DFT results

formula  symmetry  system  method  remark  result  experiment
rock-salt YP  Fm-3m, No. 225  -  r2SCAN meta-GGA  -  density 4.342 g/cm^3; avg. NN distance rNN 2.841 Å; lattice constant a 5.681 Å; mean distance between the phosphorus site and the 6 closest atoms 2.841 Å  density 4.32 g/cm³ (X-ray), a = 5.661 Å (NaCl type)
monoclinic In3Al3PSb5  Pm, No. 6  -  DFT (PBEsol)  -  density 4.897 g/cm^3; avg. NN distance rNN 2.625 Å; lattice constant a 7.627 Å; unit cell dimension b 4.395 Å; lattice parameter c 10.77 Å; β (conventional cell) 90.17 deg  -
tetragonal HfCo2Si2  I4/mmm, No. 139  -  DFT (PBE)  -  density 8.773 g/cm^3; avg. NN distance rNN 2.366 Å; lattice constant a 3.728 Å; lattice parameter c 9.605 Å; mean distance between the cobalt site and the 4 closest atoms 2.237 Å  -
monoclinic HfGeSi4N8  Pm, No. 6  -  DFT (PBE)  -  density 4.705 g/cm^3; avg. NN distance rNN 1.771 Å; lattice constant a 7.921 Å; unit cell dimension b 3.031 Å; lattice parameter c 7.950 Å; β (conventional cell) 118.4 deg  -
Co3Zn2  R-3m  spins alternating (11-20) planes  DFT (PBE)  -  density 8.736 g/cm^3; avg. NN distance rNN 2.463 Å  -
Hf2NP  R-3m  -  DFT (PBE)  -  density 11.26 g/cm^3; avg. NN distance rNN 2.385 Å; lattice constant a 3.415 Å; lattice parameter c 17.61 Å; mean distance between the hafnium site and the 3 closest atoms 2.303 Å  -
GaBNSb  P3m1  -  r²SCAN+rVV10  -  density 5.519 g/cm^3; avg. NN distance rNN 2.183 Å; lattice constant a 2.768 Å; lattice parameter c 9.810 Å; mean distance between the antimony site and the 9 closest atoms 2.909 Å  -
monoclinic HgCu4S3Se2  Cm, No. 8  -  DFT (PBEsol)  -  density 6.116 g/cm^3; avg. NN distance rNN 2.271 Å; lattice constant a 6.466 Å; unit cell dimension b 3.742 Å; lattice parameter c 16.05 Å; β (conventional cell) 97.53 deg  -
tetragonal Hf2Si  I4/mcm, No. 140  -  DFT (PBEsol)  -  density 11.67 g/cm^3; avg. NN distance rNN 2.711 Å; lattice constant a 6.524 Å; lattice parameter c 5.151 Å; mean distance between the hafnium site and the 15 closest atoms 3.152 Å  density 11.7 g/cm³ (C16, X-ray density), a = 6.48, c = 5.21 Å (tetragonal)
orthorhombic perovskite MgTiO3  -  -  DFT (PBE)  -  density 3.955 g/cm^3; avg. NN distance rNN 1.985 Å; lattice constant a 5.311 Å; unit cell dimension b 7.468 Å; lattice parameter c 5.088 Å; shortest Ti nearest-neighbor distance 1.958 Å  MgTiO3 (geikielite, ilmenite type, R-3): density 3.896 g/cm³ (299 K, X-ray diffraction)
RbW2O6  Fm-3m  -1.5% biaxial strain in the (001) plane  DFT (PBEsol)  -  density 8.005 g/cm^3; avg. NN distance rNN 2.008 Å; shortest O nearest-neighbour distance 1.911 Å; distance from oxygen to the furthest atom in its first coordination sphere 1.949 Å; strain along the (001) plane normal 0.445 %  -
trigonal HfTiN2  P3m1, No. 156  -  DFT (PBE)  -  density 9.856 g/cm^3; avg. NN distance rNN 2.191 Å; lattice constant a 3.127 Å; lattice parameter c 15.18 Å; mean distance between the titanium site and the 6 closest atoms 2.175 Å  -
trigonal MgCd2CoO4  P3m1, No. 156  -  r2SCAN meta-GGA  not the ground state  density 5.536 g/cm^3; avg. NN distance rNN 2.035 Å; lattice constant a 3.405 Å; lattice parameter c 11.12 Å; mean distance between the cobalt site and the 4 closest atoms 2.008 Å  -
rock-salt YN  -  -  DFT (PBE)  -  density 5.792 g/cm^3; avg. NN distance rNN 2.453 Å; lattice constant a 4.905 Å; mean distance between the yttrium site and the 6 closest atoms 2.453 Å  density 5.87 g/cm³ (cubic), a = 4.88 Å (X-ray diffraction)
tetragonal Sb2S  P4/nmm, No. 129  -  PBE+D3(BJ)  -  density 6.497 g/cm^3; avg. NN distance rNN 2.885 Å; lattice constant a 3.724 Å; lattice parameter c 10.16 Å; mean distance between the sulfur site and the 4 closest atoms 2.783 Å  -
cotunnite-type SrH2  Pnma  -  DFT (PBEsol)  -  density 3.471 g/cm^3; avg. NN distance rNN 2.449 Å; lattice constant a 6.247 Å; unit cell dimension b 3.812 Å; lattice parameter c 7.201 Å; mean distance between the strontium site and the 9 closest atoms 2.558 Å  density 3.27 g/cm³ (distorted PbCl2 type), a = 6.361, b = 3.857, c = 7.303 Å (293 K, diffraction, on the paper's own axes)
trigonal AlBAs2  P-3m1, No. 164  -  PBE+D3(BJ)  -  density 4.439 g/cm^3; avg. NN distance rNN 2.171 Å; lattice constant a 3.407 Å; mean distance between the arsenic site and the 3 closest atoms 2.261 Å  -
monoclinic PdCo5Al6  C2/m, No. 12  -  DFT (PBEsol)  -  density 6.621 g/cm^3; avg. NN distance rNN 2.449 Å; lattice constant a 8.129 Å; unit cell dimension b 5.716 Å; lattice parameter c 6.411 Å; β (conventional cell) 108.6 deg  -
hexagonal Zn2PI  P-6m2, No. 187  -  DFT (PBEsol)  -  density 5.869 g/cm^3; avg. NN distance rNN 2.616 Å; lattice constant a 3.777 Å; lattice parameter c 6.611 Å; mean distance between the phosphorus site and the 6 closest atoms 2.508 Å  -
NaCl-type NdSe  -  -  DFT (PBE)  -  density 6.752 g/cm^3; avg. NN distance rNN 3.016 Å; lattice constant a 6.033 Å; mean distance between the selenium site and the 6 closest atoms 3.016 Å  a = 5.903 Å (polycrystal, powder X-ray diffraction)
tetragonal SrAl2PbO6  I-42m, No. 121  -  r2SCAN meta-GGA  -  density 6.967 g/cm^3; avg. NN distance rNN 2.001 Å; lattice constant a 5.306 Å; lattice parameter c 7.530 Å; mean distance between the lead site and the 4 closest atoms 2.225 Å  -
Ti4CN3  R-3m  -  DFT (PBEsol)  -  density 5.391 g/cm^3; avg. NN distance rNN 2.108 Å; lattice constant a 2.989 Å; lattice parameter c 29.32 Å; mean distance between the titanium site and the 6 closest atoms 2.114 Å  -
cubic La2Si2O7  Fd-3m, No. 227  uniaxially strained by -0.8% along [001]  DFT (PBE)  -  density 5.820 g/cm^3; avg. NN distance rNN 1.973 Å; shortest La nearest-neighbour distance 2.178 Å; distance from lanthanum to the furthest atom in its first coordination sphere 2.178 Å; mean transverse normal strain 0.255 %  unstrained La2Si2O7 (monoclinic, P21/c): density 4.85 g/cm³
rhombohedral HfNbGe2  R-3m, No. 166  -  DFT (PBE)  -  density 9.082 g/cm^3; avg. NN distance rNN 2.656 Å; lattice constant a 3.753 Å; lattice parameter c 18.74 Å; mean distance between the niobium site and the 6 closest atoms 2.640 Å  -
tetragonal TaCoAl2  I-4m2, No. 119  -  DFT (PBEsol)  -  density 8.656 g/cm^3; avg. NN distance rNN 2.692 Å; lattice constant a 3.807 Å; lattice parameter c 7.778 Å; mean distance between the cobalt site and the 12 closest atoms 2.711 Å  -
cubic Y4Sb2S3  P-43m, No. 215  -  DFT (PBE)  -  density 3.762 g/cm^3; avg. NN distance rNN 2.827 Å; lattice constant a 6.746 Å; mean distance between the sulfur site and the 4 closest atoms 2.868 Å  -
PbRu2HfO6  P4/mmm  -  DFT (PBEsol)  -  density 9.852 g/cm^3; avg. NN distance rNN 2.087 Å; lattice constant a 3.809 Å; lattice parameter c 7.943 Å; mean distance between the hafnium site and the 12 closest atoms 2.493 Å  -
cubic AlMoCo4  F-43m, No. 216  -  DFT (PBEsol)  -  density 8.684 g/cm^3; avg. NN distance rNN 2.421 Å; lattice constant a 6.498 Å; mean distance between the aluminum site and the 16 closest atoms 2.723 Å  -
cubic PbZrO3  Pm-3m, No. 221  -  DFT (PBEsol)  -  density 8.089 g/cm^3; avg. NN distance rNN 2.243 Å; lattice constant a 4.143 Å; mean distance between the lead site and the 12 closest atoms 2.930 Å  density 7.9826 g/cm³ (cubic perovskite, 520 K, X-ray density from lattice constant), a = 4.16 Å (cubic perovskite, paraelectric, 523 K)
Pb6SSe3Te2  P3m1  -  DFT (PBEsol)  -  density 8.286 g/cm^3; avg. NN distance rNN 3.068 Å; lattice constant a 4.370 Å; lattice parameter c 21.42 Å; mean first-shell distance at the Pb site 3.094 Å  -
tetragonal Ca2RuSnO6  I4/m, No. 87  -  DFT (PBEsol)  -  density 5.482 g/cm^3; avg. NN distance rNN 2.072 Å; lattice constant a 5.471 Å; lattice parameter c 8.014 Å; mean distance between the calcium site and the 8 closest atoms 2.578 Å  -
hexagonal Fe2SnPb  P-6m2, No. 187  -  DFT (PBEsol)  -  density 10.10 g/cm^3; avg. NN distance rNN 2.642 Å; lattice constant a 5.316 Å; lattice parameter c 8.816 Å; mean distance between the lead site and the 6 closest atoms 2.681 Å  -